Computed values

Os4Si3 in Pnma | DFT-PBEsol | bulk modulus B0 309 GPa
SnGeSiO6 in P312 | DFT (r2SCAN) | bulk modulus B0 248 GPa
Sr2SiO4 in P21/c | DFT (r2SCAN) | bulk modulus B0 88 GPa
CoCrB2O6 in C2/c | r2SCAN+U | bulk modulus B0 270 GPa
YTe in Cmcm | DFT (r2SCAN) | bulk modulus B0 58 GPa [experiment: YTe (Fm-3m): bulk modulus 67 GPa (powder, high-pressure energy-dispersive XRD)]
Li3NiIr5Zn in Cm | DFT-PBEsol | bulk modulus B0 197 GPa
ZnGa2ZrN4 in I-42m | DFT (r2SCAN) | bulk modulus B0 172 GPa
NiPtO3 in C2/m | r2SCAN+U | bulk modulus B0 170 GPa
La2Sn2O7 in Fd-3m | DFT (r2SCAN) | bulk modulus B0 173 GPa [experiment: bulk modulus 183 GPa (powder, synchrotron XRD in diamond anvil cell)]
CaLaSiI3 in P-3m1 | DFT (r2SCAN) | bulk modulus B0 14 GPa
ZrI2 in P63/mmc | r2SCAN+rVV10 | bulk modulus B0 29 GPa
CuB2O4 in I-42d | r2SCAN+U | bulk modulus B0 190 GPa
Rh7Ag2In8 in I4/mmm | DFT-PBEsol | bulk modulus B0 153 GPa
GeSiTe3 in P-3 | r2SCAN+rVV10 | bulk modulus B0 17 GPa
ReAl2Si in P42/mnm | DFT (r2SCAN) | bulk modulus B0 140 GPa
RbTlGa2Te3 in C2/m | r2SCAN+rVV10 | bulk modulus B0 26 GPa